Computed values

CuFe₂IO₆ (No. 146) / SevenNet-0 (machine-learned potential) / mean atomic volume 11.6 Å3/atom
MoVS₂Se₂ (No. 156), at 3 GPa / r²SCAN / DOS within ~0.2 eV of EF 0.158 states/eV per atom / spin polarisation near the Fermi level -62.48 % / maximum local spin moment 0.990 Bohr magnetons
SnPbTe₂ (No. 166) / PBEsol (remark: without LO-TO splitting) / highest-frequency Γ mode without LO–TO splitting 110 cm^-1 [experimental value: Pb0.5Sn0.5Te (alloy, cubic rocksalt, Fm-3m): highest zone-centre phonon 29.04 cm⁻¹ (5 K, inelastic neutron scattering)]
ordered Ga₁.₅Al₀.₅NAs (No. 160) / r²SCAN (remark: without LO-TO splitting) / highest-frequency Γ mode without LO–TO splitting 681 cm^-1